Calculated properties

PBE+D3(BJ) run on tetragonal Bi₂Sr₂CaCu₂O₈ [I4/mmm, No. 139] finished: heat of formation = -1.71 eV per atom
PBE+D3(BJ) run on trigonal SnSTe [P3m1, No. 156] finished: DOS near EF (about ±0.4 eV) = 0.404 states/eV per atom
PET-OMAD-S (machine-learned potential) run on hexagonal TiC [P6₃mc, No. 186] finished: heat of formation = -0.32 eV per atom; vs expt.: TiC (Fm-3m): formation enthalpy -184.5 kJ/mol (298 K)
PBE+D3(BJ) run on monoclinic Se₅Te [C2, No. 5], under biaxial strain of +3% in the (010) plane, other dimensions fixed finished: E_strained − E_unstrained = 11.75 meV atom⁻¹, average in-plane normal stress (+ tensile, − compressive) = 2.329 GPa
HSEsol run on rhombohedral InSbSe₃ [R3m, No. 160], +1.5% isotropic strain within the (0001) plane finished: calculated E_gap = 0.75 eV; vs expt.: unstrained InSbSe3 (α, orthorhombic): band gap 1.1 eV
PBE run on monoclinic SnPbGeSi₃N₈ [Pm, No. 6], +1% isotropic strain within the (001) plane (remark: doubtful) finished: orientationally averaged effective hole mass (harmonic average) = 1.863 m_e
r2SCAN run on Nb₂CSn MAX phase [P6₃/mmc, No. 194] (remark: without LO-TO splitting) finished: highest Γ-point phonon frequency = 622 cm^-1
r2SCAN run on HfTiO4 [I41md], at 15 GPa finished: orientationally averaged effective hole mass (harmonic average) = 1.851 m_e
PBEsol run on CdZnS2 [P3m1], on the lattice of CdZnSe2 finished: wavenumber of the lowest-lying optical phonon at the Brillouin zone centre (negative if imaginary) = 60.93 cm^-1
PBEsol run on γ-TiCu finished: DOS near EF (about ±0.2 eV) = 0.600 states/eV per atom, Fermi velocity averaged over the Fermi surface = 3.948 10⁵ m/s
MACE-MPA-0 (machine-learned potential) run on alpha-LiGaO2 [R-3m] finished: mean atomic volume = 9.1 A^3/atom; vs expt.: LiGaO2 (Pna21): volume 10.75 Å³/atom (diffraction)
PBEsol run on trigonal Si₃CGe₂ [P3m1, No. 156], under biaxial strain of +3% in the (0001) plane, other dimensions fixed finished: mean nearest-neighbour (NN) spacing = 2.185 angstrom, shortest C–X distance (X in the first shell) = 1.910 angstrom, longest center-to-vertex distance in the C coordination polyhedron = 1.910 angstrom
PBEsol run on GaAlP2 [P3m1], on the lattice of GaAlAs2 finished: shear modulus (VRH average) = 44.17 GPa, VRH-averaged elastic modulus E = 102.1 GPa, elastic tensor component C11 = 113.4 GPa, elastic tensor component C12 = 22.43 GPa, elastic tensor component C13 = 11.75 GPa
PBEsol run on Rb2MnTe2 [Ibam] finished: largest local magnetic moment (spin contribution) = 4.113 Bohr magnetons
PBEsol run on monoclinic BaLaBiCl₈ [C2, No. 5], +2% [010] uniaxial strain finished: mean atomic volume = 25.9 A^3/atom
PBEsol run on tetragonal Sr₂ZrNbO₆ [P4/mmm, No. 123] finished: heat of formation = -3.11 eV per atom